{"compound": "C2H6N10O2", "space_group": "P-1", "system": "under 4 GPa", "method": "vdW-DF3-opt2", "calculated lowest direct bandgap [eV]": 2.990}
{"compound": "Al7As4Sb3", "space_group": "R3", "system": "[0001] axis strained uniaxially by +0.8%", "method": "HSE", "calculated lowest direct bandgap [eV]": 2.329, "hole effective mass (harmonic mean over directions) [m0]": 0.245, "strain energy [meV per atom]": 0.604, "uniaxial stress (+ tensile, − compressive) [GPa]": 0.947}
{"compound": "Li4WO5", "space_group": "I4", "method": "HSE", "remark": "doubtful: two programs disagree under PBEsol", "calculated lowest direct bandgap [eV]": 5.034, "experiment": "Li4WO5 (P-1): optical gap 4.12 eV (powder, absorption onset in UV-Vis diffuse reflectance)"}
{"compound": "Rb2TaNbO6", "space_group": "Imm2", "system": "+1.12% shear strain between [010] and [100]", "method": "DD-RSH-CAM", "calculated lowest direct bandgap [eV]": 4.782}
{"compound": "Ag2GeS3", "space_group": "Cmc21", "method": "HSE", "calculated lowest direct bandgap [eV]": 1.939, "experiment": "smallest direct gap 2.13 eV (powder, UV-vis diffuse reflectance)"}
{"compound": "InAl2P2Bi", "space_group": "Imm2", "system": "on the lattice of InAl2P2Sb", "method": "DFT-LDA", "remark": "doubtful: the gap is so narrow that the bands may be crossed or inverted", "calculated lowest direct bandgap [eV]": 0.184}
{"compound": "CH4N2Se", "space_group": "Pmc21", "system": "+3.6% shear strain between [100] and [001]", "method": "EV93", "calculated lowest direct bandgap [eV]": 3.080}
{"compound": "Hf2ZrGeO8", "space_group": "C2/m", "method": "HSE", "calculated lowest direct bandgap [eV]": 4.058, "hole effective mass (harmonic mean over directions) [m0]": 1.937}
{"compound": "FeTi2S4", "space_group": "Fd-3m", "system": "at 4 GPa", "method": "WC", "remark": "doubtful: the gap is so narrow that the bands may be crossed or inverted", "calculated lowest direct bandgap [eV]": 0.110}
{"compound": "C4H9NO4Se", "space_group": "Pc", "method": "HSE06+D3(BJ)", "calculated lowest direct bandgap [eV]": 5.293, "hole effective mass (harmonic mean over directions) [m0]": 2.265}
{"compound": "C2HgN2O2", "space_group": "Cmce", "system": "under 4.5 GPa", "method": "HSE06+D3", "calculated lowest direct bandgap [eV]": 4.881, "experiment": "C2HgN2O2 (Cmce) at ambient pressure: optical gap 4.4 eV (optical measurement)"}
{"compound": "C14H4S12", "space_group": "P-1", "system": "at 2 GPa", "method": "TASK", "calculated lowest direct bandgap [eV]": 1.177}